DFT results

P4SeS5 (Cm) by PBE+D3(BJ) → mean atomic volume 19.1 Å³/atom
Ta2VC3 (Immm), +1.5% biaxial strain in the (100) plane by LDA → mean atomic volume 10.3 Å³/atom
cubic InP (F4̄3m, #216) by PET-MAD-S 1.6+D3(BJ) (machine-learned potential) → mean atomic volume 25.4 Å³/atom [expt.: volume = 25.03 Å³/atom (diffraction)]
A15 V3Si (Pm-3n), -0.5% biaxial strain in the (111) plane by PET-MAD-S 1.6 (machine-learned potential) → mean atomic volume 12.7 Å³/atom [expt.: unstrained V3Si (Pm-3n): volume = 13.03 Å³/atom (diffraction)]
ordered PdNiGe₀.₅Si₁.₅ (Pm, #6), (010) biaxial strain, ε = +0.75% by r²SCAN → mean atomic volume 13.8 Å³/atom
ordered Be₅Zn₀.₅Cd₀.₅O₆ (P1, #1) by GGA-PBE → mean atomic volume 8.1 Å³/atom
ZnY₂Se₄ (Fd3̄m, #227) by GGA-PBE → mean atomic volume 27.4 Å³/atom
AlGaInP₃ (P3m1, #156) by GFN1-xTB (tight binding) → mean atomic volume 23.1 Å³/atom
B₂NP (Pmm2, #25) by GFN1-xTB (tight binding) (remark: doubtful) → mean atomic volume 11.8 Å³/atom
PtCuS₂ (P3̄m1, #164) by GGA-PBEsol → mean atomic volume 15.5 Å³/atom
PdRuGeSi (Pmn21) by GGA-PBE → mean atomic volume 14.9 Å³/atom
AuBr (P42/ncm), -1.5% uniaxial strain along [100] by vdW-DF-cx → mean atomic volume 27.5 Å³/atom [expt.: unstrained AuBr (P42/ncm): volume = 28.02 Å³/atom (diffraction)]